mTASK predicts that ordered Cs0.5Rb0.5Al0.5In0.5O2 in P2/m has a computed electronic band gap of 4.38 eV. DSH gives Ca2GeSe3 in P-3m1 (on the lattice of Ca2SnSe3) a computed minimum vertical band gap of 2.405 eV. DFT (PBEsol) gives ZnHOF in Cm an atomic volume of 10.0 Å³ per atom. When ZnHOF (Pnma) is measured, the volume is 9.38 Å³/atom (diffraction). HISS predicts that InGa6P7 in R3m has a computed electronic band gap of 2.23 eV. DFT (PBEsol) gives NaHF in C2/m (remark: without LO-TO splitting) a maximum zone-center phonon frequency (no LO-TO splitting) of 4060 1/cm. rVV10 gives SnHf3Se5Te3 in P3m1 a minimum optical phonon frequency ω_min at the Γ point (imaginary modes negative) of 11.97 1/cm. vdW-DF3-opt2 gives Ga2AgNaS4 in I-4 a computed minimum vertical band gap of 1.563 eV. r²SCAN+rVV10 predicts that Ga2InTe2Se in Cm (-1.5% biaxial strain in the (001) plane) has an atomic volume of 30.2 Å³ per atom. DFT (r2SCAN) predicts that zinc-blende gallium bismuthide in F-43m has a DOS within ~0.4 eV of E_F of 0.083 states/eV per atom and a maximum phonon frequency at Γ (simulation cell) of 189.5 1/cm. DFT (r2SCAN) gives ZnZr3N in Pmmm an atomic volume of 17.7 Å³ per atom. PET-OMat-S+D3(BJ) (machine-learned potential) predicts that ordered In0.5Ga0.25Al0.25Sb in I-4 has a B_0 of 46 GPa. RS-DDH predicts that Zn2MgSe3 in I-4m2 (-3% biaxial strain in the (001) plane) has a computed minimum vertical band gap of 2.860 eV.